First-principles data

| compound | space group | system | method | result | measured |
|---|---|---|---|---|---|
| Pb2AsPS6 | C2/m | - | DFT (PBE) | ⟨d⟩ from the As site to its 6 NNs 2.574 angstrom | - |
| VPt2Ni | P21/m | - | DFT (PBE) | V/N 14 Å³/atom | - |
| Cd6S2SeTe3 | Cm | biaxial ε∥ = +1%, (001) plane | DFT-LDA | hole conductivity effective mass (directional harmonic mean) 0.155 mₑ; energy relative to the unstrained structure 1.003 meV per atom; avg. in-plane stress (+ = tension) 0.630 GPa | - |
| LaPd3B | Pm-3m | - | PET-MAD-S 1.6 (machine-learned potential) | V/N 17 Å³/atom | volume = 15.13 Å³/atom (diffraction) |